Simulation summary

orthorhombic CsO (No. 71) by HSE06@PBE => calculated band-gap energy 3.41 eV
monoclinic Ag2In2Sn (No. 8), +2% biaxial strain in the (100) plane by LDA (VWN) => D(E) averaged from about 0.2 eV below to about 0.2 eV above EF 0.390 states/eV per atom
trigonal Sc2GaN3 (No. 164) by SevenNet-l3i5 (machine-learned potential) => G_Hill 78.93 GPa, E_Hill 208.1 GPa, elastic constant C11 345.2 GPa, elastic constant C12 136.2 GPa, elastic constant C13 95.30 GPa, elastic constant C33 372.2 GPa
trigonal ZrSi7C4Ge4 (No. 156) by GFN1-xTB (tight binding) => calculated band-gap energy 0.00 eV
Bi2Te3, atomically thin sheet by revTPSS => electron affinity (EA) 4.37 eV
tetragonal ordered Hf0.5Zr0.5O2 (No. 123), at 2 GPa by mBJ => electron band mass 1.16 m_e
orthorhombic SnCd2Se2Te (No. 71), on the lattice of SnGe2Se2Te by DFT-PBEsol => avg. NN distance rNN 2.833 Å, ⟨d⟩ from the Cd site to its 6 NNs 2.899 Å
monoclinic Ba2ZnCoP3 (No. 12) by DFT-PBE => a 16.29 Å, unit-cell parameter b 4.117 Å, c 11.76 Å, interaxial angle β in the conventional cell 124.6 degrees
rhombohedral Zr2Ta3N5 (No. 166) by MACE-MPA-0 (machine-learned potential) (remark: without LO-TO splitting) => highest phonon wavenumber at q = 0 (without LO–TO splitting) 492 cm-1
tetragonal AgAlTe2 (No. 122), +0.8% biaxial strain in the (001) plane by rev-vdW-DF2 => calculated band-gap energy 1.00 eV; vs expt.: unstrained AgAlTe2 (chalcopyrite, I-42d): band gap 2.27 eV (300 K)
EuZn2Ge2 (I4/mmm) by DFT-PBE => density ρ 7.090 g/cm^3, avg. NN distance rNN 2.714 Å, a 4.280 Å, c 10.94 Å, ⟨d⟩ from the Zn site to its 4 NNs 2.590 Å; vs expt.: a = 4.348, c = 10.589 Å (single crystal, single-crystal X-ray diffraction)
IrBC (P63mc) by DFT-PBE => enthalpy of formation 0.32 eV atom⁻¹
hexagonal WCr3N4 (No. 187), -0.8% biaxial strain in the (11-20) plane by DFT-PBEsol (remark: doubtful) => D(E) averaged from about 0.2 eV below to about 0.2 eV above EF 0.661 states/eV per atom
tetragonal InP (No. 123) by vdW-DF-C09 (remark: doubtful) => D(E) averaged from about 0.2 eV below to about 0.2 eV above EF 0.511 states/eV per atom, average vF 10.49 10⁵ m/s
trigonal ordered Ga0.375Al0.625As (No. 156), P3m1 order with 12% unlike pairs by MACE-MPA-0+D3(BJ) (machine-learned potential) => atomic volume 22.9 Å3/atom
rhombohedral Hf2ZrTiN4 (No. 160) by DFT-PBEsol => enthalpy of formation -1.94 eV atom⁻¹